Calculated properties

Crystal	Space group	Case	lab value	Functional	Remark	Volume per atom [Å³ per atom]
CaNiSi3	I4mm	-	-	SevenNet-0 (machine-learned potential)	-	16.3
HfRuIrAl	F-43m	+2% uniaxial strain along [111]	-	MACE-MPA-0 (machine-learned potential)	-	15.6
manganese sulfide	I4̄m2	-	MnS (F-43m): volume = 21.95 Å³/atom (diffraction)	PET-OMat-S (machine-learned potential)	doubtful	22.6
nickel copper germanide (NiCuGe)	Amm2	-	-	AM05	-	13.8
Mg-Sc-Sn compound Mg₂ScSn	P4/mmm	at 2 GPa	-	HSE	-	21.0
2H-SnS2	P-3m1	+0.8% biaxial strain in the (10-10) plane	-	DFT-LDA	-	22.0
SnSiGe₂	Pmm2	at 3 GPa	-	MS0	-	23.9
Nb-Ni-Cd compound NbNiCd	F4̄3m	-	-	TPSS	-	17.6
Ca4AuCu	I422	-2% biaxial strain in the (001) plane	-	r²SCAN	-	28.3
cadmium mercury oxide (CdHgO₂)	P6₃/mmc	-	CdHgO2 (C2/m): volume = 15.04 Å³/atom (diffraction)	GGA-PBEsol	-	16.5
LiTiCu4	F-43m	-	-	HSE	-	13.4
orthorhombic lanthanum lutetium oxide	-	-	-	HSE	-	14.7